First-principles data

HSE predicts that Fe3O8 in #166 has a largest atom-resolved magnetic moment of 3.92 μB, a Js of 0.59 T and a ferromagnetic stabilization energy relative to the lowest competing magnetic order of -153 meV per magnetic atom.
Experiment gives FePO4 (Pnma) an ordered moment of 4.15 μB (for Fe, at 2 K, by neutron diffraction, on a powder). r²SCAN+U gives CrVO4-type FePO4 a largest atom-resolved magnetic moment of 3.98 μB, a Js of 0.00 T and a ferromagnetic stabilization energy relative to the lowest competing magnetic order of -23 meV per magnetic atom.
r²SCAN gives the Fe-Ga compound Fe7Ga in #139 a largest atom-resolved magnetic moment of 2.71 μB, a Js of 2.18 T, a magnitude of the spin polarization at the Fermi level of 35 % and a ferromagnetic stabilization energy relative to the lowest competing magnetic order of 82 meV per magnetic atom.
r²SCAN gives the calcium vanadium oxide Ca6VO8 in #225 (remark: the magnetic order is undecided) a largest atom-resolved magnetic moment of 0.79 μB, a Js of 0.00 T and a ferromagnetic stabilization energy relative to the lowest competing magnetic order of -1 meV per magnetic atom.
r²SCAN predicts that the potassium gadolinium sulfide KGdS2 in #166 has a largest atom-resolved magnetic moment of 6.97 μB, a Js of 0.00 T and a ferromagnetic stabilization energy relative to the lowest competing magnetic order of -2 meV per magnetic atom.
When LuFe2 (Fd-3m) is measured, the ordered moment is 1.69 μB (polycrystal, for Fe, 4.2 K, 57Fe spin-echo NMR) and the saturation moment per atom is 0.99 μB (C15). r²SCAN predicts that C15 LuFe2 in Fd-3m has a largest atom-resolved magnetic moment of 2.51 μB, a Js of 0.92 T, a magnitude of the spin polarization at the Fermi level of 74 % and a ferromagnetic stabilization energy relative to the lowest competing magnetic order of 82 meV per magnetic atom.
r²SCAN predicts that the copper nickel sulfide CuNi4S8 in #216 (remark: the magnetic order is undecided) has a largest atom-resolved magnetic moment of 0.14 μB, a Js of 0.03 T, a magnitude of the spin polarization at the Fermi level of 26 % and a ferromagnetic stabilization energy relative to the lowest competing magnetic order of 0.0 meV per magnetic atom.
r²SCAN gives the Fe-Zn compound FeZn3 in #221 a largest atom-resolved magnetic moment of 2.55 μB, a Js of 0.50 T, a magnitude of the spin polarization at the Fermi level of 26 % and a ferromagnetic stabilization energy relative to the lowest competing magnetic order of 39 meV per magnetic atom.
In the lab, Co2CrAl (Fm-3m) shows a saturation moment per atom of 0.325 μB (approximate value, sample possibly site-disordered). r²SCAN predicts that Co2CrAl in Fm-3m has a largest atom-resolved magnetic moment of 1.53 μB, a Js of 0.77 T, a magnitude of the spin polarization at the Fermi level of 97 % and a ferromagnetic stabilization energy relative to the lowest competing magnetic order of 33 meV per magnetic atom.
HSE predicts that Y4C2F in #160 (remark: the magnetic order is undecided) has a largest atom-resolved magnetic moment of 0.08 μB and a Js of 0.02 T.
r²SCAN+rVV10 predicts that the Ti-Nb-Pd compound Ti2NbPd in #225 (remark: the magnetic order is undecided) has a largest atom-resolved magnetic moment of 0.10 μB, a Js of 0.03 T, a magnitude of the spin polarization at the Fermi level of 13 % and a ferromagnetic stabilization energy relative to the lowest competing magnetic order of 1 meV per magnetic atom.
r²SCAN+U predicts that Fe8La4Ca3Ba9O30 in #1 (remark: the magnetic order is undecided) has a largest atom-resolved magnetic moment of 3.85 μB, a Js of 0.28 T and a ferromagnetic stabilization energy relative to the lowest competing magnetic order of -64 meV per magnetic atom.
r²SCAN+rVV10 predicts that Er5Co2Te2 in Cmcm (remark: 4f moments left out; the magnetic order is undecided) has a largest atom-resolved magnetic moment of 1.00 μB, a Js of 0.00 T, a magnitude of the spin polarization at the Fermi level of 6 % and a ferromagnetic stabilization energy relative to the lowest competing magnetic order of 4 meV per magnetic atom.
r²SCAN+U gives the yttrium titanium oxide YTi2O5 in #31 a largest atom-resolved magnetic moment of 0.59 μB and a Js of 0.00 T.
Experimentally, MnSn2 (I4/mcm) has an ordered moment of 2.3 μB (tetragonal, for Mn, neutron diffraction). r²SCAN predicts that the Mn-Sn compound MnSn2 in #140 has a largest atom-resolved magnetic moment of 3.60 μB, a Js of 0.00 T, a magnitude of the spin polarization at the Fermi level of 0.00 % and a ferromagnetic stabilization energy relative to the lowest competing magnetic order of -74 meV per magnetic atom.
r²SCAN gives the Fe-Ni compound Fe3Ni in #194 a largest atom-resolved magnetic moment of 2.97 μB, a Js of 2.32 T, a magnitude of the spin polarization at the Fermi level of 66 % and a ferromagnetic stabilization energy relative to the lowest competing magnetic order of 102 meV per magnetic atom.
r²SCAN+U gives Li4Mn3V3W2O16 in Cm (remark: the magnetic order is undecided) a largest atom-resolved magnetic moment of 4.02 μB, a Js of 0.00 T and a ferromagnetic stabilization energy relative to the lowest competing magnetic order of -5 meV per magnetic atom.
r²SCAN+U predicts that the barium gadolinium iron oxide BaGdFe4O7 in #4 has a largest atom-resolved magnetic moment of 6.83 μB, a Js of 0.38 T and a ferromagnetic stabilization energy relative to the lowest competing magnetic order of -69 meV per magnetic atom.
r²SCAN predicts that the iron nickel hydride Fe3Ni4H in #107 has a largest atom-resolved magnetic moment of 2.95 μB, a Js of 1.60 T, a magnitude of the spin polarization at the Fermi level of 52 % and a ferromagnetic stabilization energy relative to the lowest competing magnetic order of 5 meV per magnetic atom.
In the lab, MnFeB2 (alloy, Pnma) shows a saturation moment per atom of 0.6816 μB (magnetometry). r²SCAN predicts that MnFeB2 in Amm2 has a largest atom-resolved magnetic moment of 2.47 μB, a Js of 1.55 T, a magnitude of the spin polarization at the Fermi level of 19 % and a ferromagnetic stabilization energy relative to the lowest competing magnetic order of 43 meV per magnetic atom.
r²SCAN gives the Co-Al compound Co3Al in #225 a largest atom-resolved magnetic moment of 2.10 μB, a Js of 1.26 T, a magnitude of the spin polarization at the Fermi level of 58 % and a ferromagnetic stabilization energy relative to the lowest competing magnetic order of 95 meV per magnetic atom.
r²SCAN gives the chromium thorium nitride CrThN2 in #129 a largest atom-resolved magnetic moment of 2.47 μB, a Js of 0.00 T, a magnitude of the spin polarization at the Fermi level of 0.00 % and a ferromagnetic stabilization energy relative to the lowest competing magnetic order of -32 meV per magnetic atom.
r²SCAN predicts that the nickel aluminum silicide Ni14AlSi in #123 has a largest atom-resolved magnetic moment of 0.89 μB, a Js of 0.54 T, a magnitude of the spin polarization at the Fermi level of 74 % and a ferromagnetic stabilization energy relative to the lowest competing magnetic order of 54 meV per magnetic atom.
r²SCAN gives CsCl-type CdLa a largest atom-resolved magnetic moment of 0.21 μB, a Js of 0.09 T, a magnitude of the spin polarization at the Fermi level of 32 % and a ferromagnetic stabilization energy relative to the lowest competing magnetic order of 7 meV per magnetic atom.